{"compound": "ordered Hf0.5Ti0.5N", "space_group": "P4/mmm", "system": "(110)-oriented surface, film thickness 4.4 Å", "method": "GGA-PBEsol", "surface energy [J/m²]": 1.63}
{"compound": "titanium niobium molybdenum nitride TiNb2MoN4", "space_group": "P-6m2", "method": "GGA-PBE", "average volume per atom [Å^3/atom]": 10.4}
{"compound": "ordered Sc0.5In0.5N", "space_group": "R-3m", "system": "(10-10)-oriented surface, film thickness 3.7 Å", "method": "GGA-PBEsol", "CBM depth below vacuum [eV]": 4.01}
{"compound": "silicon carbide (SiC)", "space_group": "P-6m2", "system": "2D form, 3 ML", "method": "rev-vdW-DF2", "ionisation energy [eV]": 5.06, "experimental value": "SiC (phase not stated): ionisation energy = 6.5 eV (approximate value)"}
{"compound": "barium chromium arsenide BaCr2As2", "space_group": "I4/mmm", "system": "(101)-oriented surface, film thickness 7.6 Å", "method": "r²SCAN", "remark": "not the ground state", "DOS within ~0.2 eV of E_F [states/eV per atom]": 0.431, "spin polarization around the Fermi energy [%]": -8.53, "largest single-site spin moment (m_max) [μB]": 2.842}
{"compound": "boron nitride (BN)", "space_group": "P-6m2", "system": "2D form, 2 ML", "method": "HSE", "calculated minimum direct band gap [eV]": 5.900, "experimental value": "BN (hexagonal (layered), P63/mmc): smallest direct gap = 6.42 eV (film, 300 K, photocurrent excitation spectroscopy)"}
{"compound": "ordered AlSe0.5S0.5", "space_group": "P3m1", "method": "HSE06@PBE", "calculated VBM–CBM gap [eV]": 2.05}
{"compound": "zirconium titanium nitride Zr2TiN3", "space_group": "I4/mmm", "system": "neutral vacant titanium site, supercell size: 30 atoms", "method": "r²SCAN", "DOS within ~0.4 eV of E_F [states/eV per atom]": 0.266}